Calculated properties

| Crystal | Symmetry | Theory | Result | experiment |
|---|---|---|---|---|
| CuGd2Sb4 | P-4m2 | r2SCAN+rVV10 | theoretical density 8.12 g cm⁻³; energy relative to the most stable decomposition products 0 meV per atom; cohesive energy Ec 4.21 eV/atom; total density of states (TDOS) at EF 0.35 per eV per atom | - |
| Ag2ReF6 | P-31m | r2SCAN meta-GGA | theoretical density 6.28 g cm⁻³; cohesive energy Ec 3.90 eV/atom | - |
| Mn3O2Sb2Sr2 | I4/mmm | r2SCAN meta-GGA | largest atomic magnetic moment 4.02 μB; μ0M 0.00 T; absolute value of the spin polarization at EF 0.0 %; E(lowest non-FM order) − E(FM) -240 meV per magnetic atom | ordered moment 4.2 μB (for Mn, neutron powder diffraction) |
| Fe4LiMnO8 | C2/m | PBE+U | formation energy -1.8 eV/atom | - |